DFT results

PbSiTe3 [Cmc21] was studied in HSE06 with spin-orbit coupling, where its calculated VBM–CBM gap equals 0.75 eV.
Within HSE06, phosphorus oxynitride (PON) [Ima2, #46] is found to have a calculated VBM–CBM gap of 6.08 eV.
Cd3MgSe4 [P-43m, #215] was studied in HSE06, where its calculated VBM–CBM gap equals 2.04 eV.
Th2Y2TlO6 [I4/mmm, #139] was studied in r2SCAN, where its calculated VBM–CBM gap equals 0.59 eV.
Within HSE06, GaCuGe2P4 [P-42c, #112] is found to have a calculated VBM–CBM gap of 0.76 eV.
Within HSE06, AgAsS [Pnma] is found to have a calculated VBM–CBM gap of 0.61 eV.
W2SBr2 [Cmcm, #63] was studied in r2SCAN+rVV10, where its calculated VBM–CBM gap equals 1.42 eV.
Within HSE06, MgMoO4 [Cmcm] is found to have a calculated VBM–CBM gap of 5.38 eV. Measurements on MgMoO4 (C2/m) find an optical gap of 4.97 eV (the energy at which the edge's Urbach tails converge, from 100 to 500 K, by optical absorption, on a single crystal).
Within DD-r2SCANH with spin-orbit coupling, Ba2O3H3I [P-62m, #189] is found to have a calculated VBM–CBM gap of 5.01 eV.
CsScI3 [P63/mmc] was studied in HSE06, where its calculated VBM–CBM gap equals 0.00 eV.
CdTlBO3 [P2_13, #198] was studied in HSE06, where its calculated VBM–CBM gap equals 3.99 eV.
NbBaO2N [P4mm, #99] was studied in r2SCAN, where its calculated VBM–CBM gap equals 1.83 eV. Experiment gives NbBaO2N (perovskite, Pm-3m) a band gap of 1.7 eV.